formula, space group, theory, volume [Å³ per atom], measured
NbPt2S2Se4, "P3m1, #156", r2SCAN+D3(BJ), 21.2, -
TiSiN2O, Cc, LDA, 13.9, -
ordered Mg0.2Zn0.8Se0.2Te0.8, "Imm2, #44", LDA, 27.6, -
KN3, "R-3m, #166", WC, 20.7, KN3 (I4/mcm): volume = 16.62 Å³/atom (diffraction)
TlIO3, "R3m, #160", rSCAN, 18.2, -
Lu2AlSi2, "Immm, #71", r2SCAN+SOC, 18.8, volume = 19.07 Å³/atom (diffraction)
Sc2S2Se, "R-3m, #166", LDA, 21.0, -
RuPt2AuAl2, "P-4m2, #115", PET-MAD-S 1.6 (machine-learned potential), 17.7, -